First-principles data

| Crystal | Space group | System | Theory | Remark | Result | measured |
|---|---|---|---|---|---|---|
| Ni₄CoHf | F-43m | copper on the nickel site (CuNi), substitution level 1/16 | HSE | doubtful: it includes the strain energy of another functional's geometry | substitution energy 0.4 eV | - |
| V4N2PAs | P-6m2 | (11-20) surface, 4.5 Å film | HSEsol | - | work function 4.6 eV | - |
| Zn₂Cd₂SSe₃ | P3m1 | bromine on the selenium site (BrSe) (next to 4 Zn), substitution level 1/12 | r²SCAN | - | lattice constant a 4.148 Å; lattice constant c 13.66 Å; mean distance from the doped site to its 4 nearest neighbours 2.740 Å; change in volume per atom 2.304 % | - |
| ramsdellite-type TiO₂ | - | silver on the titanium site (AgTi), substitution level 1/8 | HSE | - | lattice constant a 9.614 Å; lattice constant b 2.964 Å; lattice constant c 4.931 Å; mean distance from the doped site to its 6 nearest neighbours 2.070 Å; change in volume per atom 3.066 % | - |
| LaTa4O12 | Im-3m | Sb substituting for Ta, 1 in 8 | r²SCAN+SOC | - | substitution energy 5.8 eV | - |
| L12 TiAl3 | Pm-3m | Zr substituting for Ti, 1 in 8 | HSE | - | density of states within about 0.4 eV of the Fermi level 0.433 states/eV per atom | - |
| Li4TeO5 | P-1 | S substituting for O (site 5 of 5), 1 in 20 | SevenNet-l3i5+D3(BJ) (machine-learned potential) | - | substitution energy 3.1 eV | - |
| Tl₃Rb₂KI₆ | C2/m | - | r²SCAN | - | elastic Debye temperature 104.2 K | - |
| Cd₃Mg₂O₅ | Imm2 | - | SevenNet-0 (machine-learned potential) | - | formation energy -1.7 eV per atom | - |
| Ti₂MgC | R-3m | (11-20) slab, film thickness 9.2 Å | HSE | - | theoretical band gap 0.0 eV | - |
| Mo₃Ta | P4/nmm | tungsten on the tantalum site (WTa), substitution level 1/8 | BEEF-vdW | - | density of states within about 0.4 eV of the Fermi level 0.513 states/eV per atom | - |
| B2 AlNi | - | zinc on the aluminum site (ZnAl), doped with 25% zinc | r²SCAN | - | lattice constant a 2.860 Å; mean distance from the doped site to its 8 nearest neighbours 2.477 Å; change in volume per atom -0.065 % | - |
| Cu₄Pd₈La | C2/m | cadmium on the palladium site (CdPd) (12-fold site), substitution level 1/16 | r²SCAN | - | lattice constant a 10.24 Å; lattice constant b 8.894 Å; lattice constant c 5.046 Å; mean distance from the doped site to its 12 nearest neighbours 2.821 Å; change in volume per atom 1.118 % | - |
| K2AgVCl6 | P-3m1 | (10-10) surface, 5.9 Å film | HSE | - | ionization energy 6.3 eV | - |
| Y₃GeTe₂ | P-3m1 | (11-20) slab, film thickness 8.5 Å | r²SCAN+SOC | doubtful: it includes the strain energy of another functional's geometry | surface energy 1.1 J/m² | - |
| AlGaAsSb | Pmm2 | neutral vacant antimony site (VSb) (next to 2 Al and 4 Ga), simulation box of 24 atoms | mBEEF | - | density of states within about 0.4 eV of the Fermi level 0.386 states/eV per atom | - |
| ZnRuFeBa₃O₉ | P3m1 | - | HSE | not the ground state | magnetic moment 0.4 μB per atom | - |
| Sn₄Pb₂S₃Se₃ | P2/m | (110) slab, film thickness 7.2 Å | HSEsol | - | electron affinity 4.3 eV | - |
| Cu₃NiMg₂ | R-3m | neutral vacant copper site (VCu), simulation box of 24 atoms | HSE03 | - | density of states within about 0.4 eV of the Fermi level 0.310 states/eV per atom | - |
| skippenite (Bi₂Se₂Te) | R-3m | - | HSE | - | theoretical widest gap near the Fermi level 1.225 eV; theoretical gap between filled and empty levels 1.225 eV | Bi2Se2Te (alloy, R-3m): band gap = 0.25 eV (ARPES at 10-80 K) |
| GaI₂ | Cm | bromine on the iodine site (BrI) (site 3 of 3), substitution level 1/16 | vdW-DF3-opt1 | doubtful: it includes the strain energy of another functional's geometry | substitution energy -0.4 eV | - |
| Sr4RhAg | C2/c | (001) surface, 11.5 Å film | r²SCAN+D3(BJ)-ATM | - | surface energy 0.6 J/m² | - |
| HfCuNS | R-3m | selenium on the sulfur site (SeS), substitution level 1/8 | r²SCAN | - | theoretical widest gap near the Fermi level 1.033 eV; theoretical gap between filled and empty levels 1.033 eV | - |
| AgSrTeF | P4/nmm | (100) slab, film thickness 4.3 Å | r²SCAN | - | ionization energy 4.1 eV | - |